Calculated properties

| Crystal | Symmetry | System | Method | Remark | Top optical phonon [cm-1] | measured |
|---|---|---|---|---|---|---|
| CGe2Si2Zr | Imm2 | - | r²SCAN | without LO-TO splitting | 755 | - |
| Al2CuZr | P4/mmm | - | PBEsol | without LO-TO splitting | 353 | - |
| Ag2Sn3 | P-3m1 | - | HSEsol | without LO-TO splitting | 125 | - |
| Ag2Cu2Zn | I4/mmm | - | PBEsol | without LO-TO splitting | 216 | - |
| BiCaLi | I4/mmm | - | HSE06 | without LO-TO splitting | 288 | - |
| BaNi4Si4Sr3 | I4mm | +1.5% biaxial strain in the (100) plane | PBEsol | without LO-TO splitting | 358 | - |
| Cs2K2P2Zn | R-3m | +1.5% biaxial strain in the (11-20) plane | PBEsol | without LO-TO splitting | 401 | - |
| Ba2GeMg4Si3Sr2 | I4mm | - | PET-OMAD-S (machine-learned potential) | without LO-TO splitting | 281 | - |
| wurtzite aluminum arsenide | P63mc | -2.4% uniaxial strain along [0001] | r²SCAN | without LO-TO splitting | 376 | unstrained AlAs (zinc blende, F-43m): highest zone-centre phonon 363 cm⁻¹ (Raman) |
| hexagonal cadmium telluride | - | -1% uniaxial strain along [0001] | HSE06 | without LO-TO splitting | 144 | unstrained CdTe (F-43m): highest zone-centre phonon 141 cm⁻¹ (Raman scattering) |
| t-zirconium oxide | - | at 5 GPa | PBEsol | without LO-TO splitting | 665 | ZrO2 (tetragonal, P42/nmc) at ambient pressure: highest zone-centre phonon 648 cm⁻¹ (powder, Raman spectroscopy) |
| CGe3Pb2 | Cm | at 6 GPa | LDA | without LO-TO splitting | 668 | - |
| PdTa2S4Se2 | C2/m | - | r²SCAN+D3(BJ) | without LO-TO splitting | 375 | - |
| Cu2In | Cmcm | +0.5% biaxial strain in the (001) plane | PBEsol | without LO-TO splitting | 223 | - |
| nickel(II) telluride (NiTe) | R3m | on the lattice of PdTe | MACE-MPA-0 (machine-learned potential) | without LO-TO splitting | 157 | - |
| wurtzite indium(III) nitride | - | -2.4% uniaxial strain along [11-20], other dimensions held | vdW-DF2 | without LO-TO splitting | 520 | InN (F-43m): highest zone-centre phonon 457 cm⁻¹ (film, Raman scattering) |
| Hf4Mg3Zr2 | P-1 | at 4 GPa | PET-MAD-S 1.6 (machine-learned potential) | without LO-TO splitting | 253 | - |
| AgCd5 | P-6m2 | - | PET-OMAD-S (machine-learned potential) | without LO-TO splitting | 155 | - |
| PdSi2Ti2 | Immm | - | PBEsol | without LO-TO splitting | 508 | - |
| Br5CdClRbY | P1 | -1% uniaxial strain along [001] | PBEsol | without LO-TO splitting | 248 | - |
| RaCd2Bi2 | P-3m1 | - | PET-MAD-S 1.6 (machine-learned potential) | without LO-TO splitting | 114 | - |
| F2IK | P63/mmc | -3% biaxial strain in the (10-10) plane | HSEsol | without LO-TO splitting | 498 | - |
| MnPt2 | Immm | - | HSE06 | not the ground state; without LO-TO splitting | 207 | - |
| CdCu2GeS2Se2 | Fmm2 | - | PET-MAD-S 1.6 (machine-learned potential) | without LO-TO splitting | 321 | - |
| CuS2Sc | I-42d | - | PET-OMAD-S+D3(BJ) (machine-learned potential) | without LO-TO splitting | 379 | - |
| F3FrK2 | P-3m1 | +2.4% uniaxial strain along [0001], other dimensions held | PET-MAD-S 1.6 (machine-learned potential) | without LO-TO splitting | 246 | - |
| Ag3S3SeV | R3m | - | PET-OMat-S (machine-learned potential) | without LO-TO splitting | 399 | - |
| FH2Li3 | P-3m1 | - | PBEsol | without LO-TO splitting | 1095 | - |
| PdS2V | R-3m | - | PBEsol | without LO-TO splitting | 505 | - |
| Ba2TlVO6 | I4/m | on the lattice of Ba2TlNbO6 | PBEsol | without LO-TO splitting | 658 | - |
| Ti4W5 | P-3m1 | - | HSE06 | without LO-TO splitting | 260 | - |
| BPd2 | Pnnm | -2.4% biaxial strain in the (100) plane | HSE06 | without LO-TO splitting | 605 | - |